DFT results

At the GW (G0W0 from PBE) level, zinc-blende SeZn (-0.8% equibiaxial strain in (001)) shows a computed smallest direct gap of 2.396 eV. In the lab, unstrained SeZn (cubic, F-43m) shows a band gap of 2.67 eV (300 K).
At the HSE06@PBE level, rock-salt SrS (space group Fm-3m) (at 6 GPa) shows a computed smallest direct gap of 3.759 eV. As measured, SrS (NaCl type, Fm-3m) at ambient pressure has a smallest direct gap of 4.83 eV (single crystal, 2 K, direct gap at X point).
At the PBEsol+D3(BJ) level, K₃P (space group Fm-3m, No. 225) shows a computed smallest direct gap of 0.933 eV.
According to PBEsol0, CdZnS2 (space group P-4m2) (on the lattice of CdZnSe2) has a computed smallest direct gap of 2.709 eV.
According to HSE06@PBE, RbS₂Y (space group R-3m, No. 166) (-2% equibiaxial strain in (0001)) has a computed smallest direct gap of 3.882 eV.
At the r²SCAN level, β-CSi shows a computed smallest direct gap of 5.075 eV. In experiments on it, the smallest direct gap is 6.0 eV (3C, 298 K).
At the HSE06@PBE level, BN (space group P-6m2, No. 187) (-3% biaxial (0001) strain at constant perpendicular cell length) shows a computed smallest direct gap of 6.095 eV. When BN (hexagonal (layered), P63/mmc) is measured, the smallest direct gap is 6.42 eV (film, 300 K, photocurrent excitation spectroscopy).
According to PBE0@PBE, AlGa₂P₃ (space group Imm2, No. 44) has a computed smallest direct gap of 3.335 eV.